DFT results

## SrOs₂O₆ (P-31m), (10-11) surface plane, t_film = 10.2 Å
r²SCAN results
E_surf: 0.77 J m-2

## Al3PAs2 (Imm2)
PBE0@PBE results
calculated VBM–CBM gap: 2.73 eV

## Ba₂Mg₃Pt₂ (C2/m), (110) surface plane, t_film = 4.0 Å
WC results
N(E) within ~0.2 eV of EF: 0.603 states/eV per atom

## Heusler ScPd₂Al (Fm-3m)
HSE results
N(E) within ~0.4 eV of EF: 0.390 states/eV per atom

## LaCu2GaSn (P4/nmm), (100) surface, 6.6 Å film
HISS results
remark: doubtful: the cells may differ in a second way, such as a distortion that only some of them made, so their differences needn't come from the stated change
WF: 3.88 eV

## Cd₂OTe (I-42d), (110) surface plane, t_film = 4.1 Å
r2SCAN+rVV10 results
E_surf: 0.41 J m-2

## Hf₆GaBi₂ (P-62m), (10-10) surface plane, t_film = 19.7 Å
GGA-PBEsol results
E_surf: 1.50 J m-2

## La₃NbO₇ (Cmcm)
r²SCAN results
average volume per atom: 14.9 Å³ per atom
measured: volume = 15.01 Å³/atom (diffraction)